Calculated properties

| Compound | Symmetry | Case | Method | Remark | Result |
|---|---|---|---|---|---|
| melilite-type Sr2MgSi2O7 (0 0 1) surface | - | - | band alignment in G0W0 (on r²SCAN's bands) | - | ionisation energy of the most stable surface (G₀W₀) 5.41 eV; one-shot GW electron affinity at the most stable facet -2.38 eV |
| orthorhombic GeS | Pnma, orthorhombic | phosphorus-on-sulfur substitution (PS) | the study of a defect (r²SCAN+rVV10, against HSE06's band edges) | - | ΔEf of the defect at midgap under optimal growth conditions for its formation 0.52 eV |
| monoclinic thallium magnesium chloride Tl2Mg3Cl8 | C2/m, monoclinic | - | a hybrid's calculation of manganese's light (HSE06 ΔSCF on r²SCAN+U's structure, scaled to measurement) | - | Mn²⁺ emission energy 1.982 eV |
| monoclinic LaSeS | P2_1/c, monoclinic | - | r²SCAN+rVV10 | - | heat of formation -2.13 eV per atom |
| GaTaO4 | Pnc2 | - | r2SCAN | - | modulus of elasticity in shear 85 GPa; Young's modulus (Y) 226 GPa |
| Ti5Pt | Cmmm | - | r2SCAN | - | total magnetic moment per atom 0.00 μ_B/atom |
| YAlSe3 | P21/c | - | r²SCAN+U ΔSCF, scaled to measurement | - | estimated position of the lowest-energy 4f–5d absorption of trivalent cerium 2.54 eV |
| monoclinic silver zinc indium selenide AgZnInSe3 | Cm, monoclinic | - | r²SCAN+rVV10 | - | mean atomic volume 25.8 Å³ per atom |
| ilmenite-type ZnSnO3 (0001) surface | - | - | r²SCAN+rVV10 | - | ionization potential (semilocal DFT) 7.05 eV; electron affinity χ from a semilocal functional 4.87 eV |
| Cu2CdSnTeS3 | Cm | - | r2SCAN | - | heat of formation -0.44 eV per atom |
| orthorhombic Mg2ZnSe2S | Cmc2_1, orthorhombic | - | r2SCAN | - | bulk modulus K 58 GPa |
| monoclinic CuCdAuSiSe2S2 | P2_1, monoclinic | - | r2SCAN | - | calculated band gap 1.55 eV |
| cubic radium germanide Ra2Ge | Fm-3m, cubic | - | HSE06 | - | calculated band gap 0.00 eV |
| trigonal calcium beryllium phosphide CaBe2P2 | P-3m1, trigonal | - | HSE06 | - | calculated band gap 1.37 eV |
| tetragonal intermetallic PrAg8Al4 (1 0 0) surface | I4/mmm, tetragonal | - | RPBE | - | RPBE-calculated oxygen adsorption energy ΔE_O* -0.77 eV; DFT-RPBE OH adsorption energy -0.99 eV; difference in adsorption energy (O minus OH) calculated with the RPBE functional 0.22 eV |
| monoclinic intermetallic Zr3CuGa3 | C2/m, monoclinic | - | r2SCAN | the magnetic order is undecided | total magnetic moment per atom 0.07 μ_B/atom |